Simulation summary

| Formula | Space group | System | Functional | Remark | Result | experiment |
|---|---|---|---|---|---|---|
| ScBiSb2Te6 | No. 8 | two-dimensional structure, 3-layer stack | DFT-HSE06 | - | theoretical smallest direct gap 0.335 eV | - |
| Ga3AsBi2 | No. 8 | Ga_As^0 center, 30 atoms/cell | DFT-PBEsol | - | mean outward shift of the defect site's first shell of neighbours -0.029 Å; largest shift of a host atom 0.117 Å | - |
| WS2 | P63/mmc | neutral S vacancy, 24-atom cell, S-rich | SevenNet-l3i5+D3(BJ) (machine-learned potential) | - | defect formation energy 3.31 eV | - |
| In3Ga2AlAs6 | No. 156 | - | DFT-PBEsol | - | lattice constant a 4.153 Å; lattice constant c 40.84 Å; density 5.229 g/cm³; mean distance to the nearest neighbour 2.507 Å; mean distance from As to its 4 nearest neighbours 2.548 Å | - |
| MgCd4Se5 | R3m | - | PBE+D3(BJ) | doubtful: it includes the strain energy of another functional's geometry | energy of formation -0.67 eV/atom | - |
| In3P2Sb (010) surface | No. 44 | slab thickness = 19.4 Å | PET-OMat-S (machine-learned potential) | - | surface energy 0.56 J/m2 | - |
| In5N4As | Imm2 | (100) surface, 7.3 Å film | DFT-r2SCAN | - | theoretical smallest direct gap 0.803 eV | - |
| ordered ZnSe0.5Te0.5 (11-20) surface | No. 160 | slab thickness = 6.2 Å | DFT-r2SCAN | - | surface energy 0.35 J/m2 | - |
| ordered Sn0.5Ge0.25Si0.25 | No. 156 | - | GFN1-xTB (tight binding) | - | shear modulus (Hill average) 18.88 GPa; Young's modulus (Hill average) 50.92 GPa; elastic constant C11 76.49 GPa; elastic constant C12 44.08 GPa; elastic constant C13 39.97 GPa; elastic constant C33 105.6 GPa | - |
| CdMnCl4 | - | sheet | DFT-PBEsol | doubtful | hole mass (harmonic mean over directions) 1.364 m_e | - |
| ordered In0.5Al0.5N (110) surface | No. 122 | slab thickness = 8.4 Å | PBE0@PBE | - | theoretical smallest direct gap 2.691 eV | In0.5Al0.5N (alloy, wurtzite, P63mc): optical gap 2.56 eV (film, sputtered on sapphire, degenerate n-type 10^20-10^21 cm-3, Burstein-Moss shifted) |
| orthorhombic As | - | two-dimensional structure, 3-layer stack | rev-vdW-DF2 | - | density of states within about 0.2 eV of the Fermi level 0.056 states/eV per atom | - |
| ordered Sc0.75Al0.25N (010) surface | No. 12 | slab thickness = 4.6 Å | HSE03 | - | theoretical smallest direct gap 1.125 eV | - |
| B2NP (11-20) surface | No. 160 | slab thickness = 10.2 Å | MS2 | doubtful: it includes the strain energy of another functional's geometry | surface energy 0.47 J/m2 | - |
| ordered WS1.5Se0.5 | No. 12 | - | DFT-HSE06 | - | theoretical widest gap near the Fermi level 1.387 eV; theoretical gap between filled and empty levels 1.387 eV | - |
| CoPtGeSi | No. 6 | - | DFT-r2SCAN | - | density of states within about 0.4 eV of the Fermi level 0.235 states/eV per atom | - |
| Y2Sc3N5 | No. 12 | Y_Sc^0 center (site 1 of 2), 30-atom simulation cell, with respect to the elemental phases | DFT-PBEsol | - | defect formation energy 0.60 eV | - |
| HfS2 | - | two-dimensional structure | optB86b-vdW | - | electron affinity 5.96 eV | - |
| hexagonal InGaO3 | No. 194 | V_Ga^0 center, 30-atom simulation cell, with respect to the elemental phases | DFT-PBEsol | - | defect formation energy 9.66 eV | - |
| SnGeSi4O12 | No. 5 | - | SevenNet-l3i5 (machine-learned potential) | - | transverse speed of sound in a polycrystal 2.968 km/s; elastic Debye temperature 401.6 K | - |
| ordered SbTa0.5Nb0.5S4 | - | two-dimensional structure | DFT-PBEsol | doubtful: it includes the strain energy of another functional's geometry | energy of mixing from SbNbS4 and SbTaS4 as such sheets -0.745 meV/atom | - |
| RuNiSi2 | No. 4 | Zn_Si center (next to 3 Ni, 4 Ru and 6 Si), 1 out of 16 | DFT-PBE | - | theoretical gap between filled and empty levels 0.000 eV | - |
| MgCdZn3Se5 | Imm2 | neutral Cd-on-Zn antisite (site 2 of 3), 30-atom cell | DFT-r2SCAN | - | mean outward shift of the defect site's first shell of neighbours 0.160 Å; largest shift of a host atom 0.172 Å | - |
| PdNiSi (11-20) surface | No. 156 | slab thickness = 4.0 Å | DFT-r2SCAN | - | work function 4.60 eV | - |
| Ta2C | - | (10-10)-oriented slab, approximately 8 Å thick, with Nb on the outermost Ta sites | DFT-PBEsol | - | work function 3.35 eV | - |
| MoSeTe | No. 51 | two-dimensional structure, 2-layer stack | HSE06@PBE | - | ionization energy 4.98 eV | - |
| SrLaGaO4 | No. 107 | V_Ga^0 center, 35-atom simulation cell, with respect to the elemental phases | MACE-MPA-0 (machine-learned potential) | - | defect formation energy 6.84 eV | - |
| Ge2BiSb3Te4Se4 | No. 8 | - | PW91 | doubtful: it includes the strain energy of another functional's geometry | energy of formation -0.09 eV/atom | - |
| cubic InN | - | - | DFT-PBEsol | - | volume 15.4 Å³/atom | InN (P63mc): volume 15.39 Å³/atom (diffraction) |
| TiSnSSe3 | No. 6 | - | PBE+D3(BJ) | without LO-TO splitting | top optical phonon 327 cm-1 | - |
| ordered Mg0.5Zn0.5O (11-20) surface | No. 156 | slab thickness = 9.9 Å | DFT-PBE | - | ionization energy 5.76 eV | - |
| MnGa | - | (110) film, about 9 Å thick ({100} on the underlying cubic axes), with Sn for the outermost Ga | revPBE | - | work function 3.91 eV | - |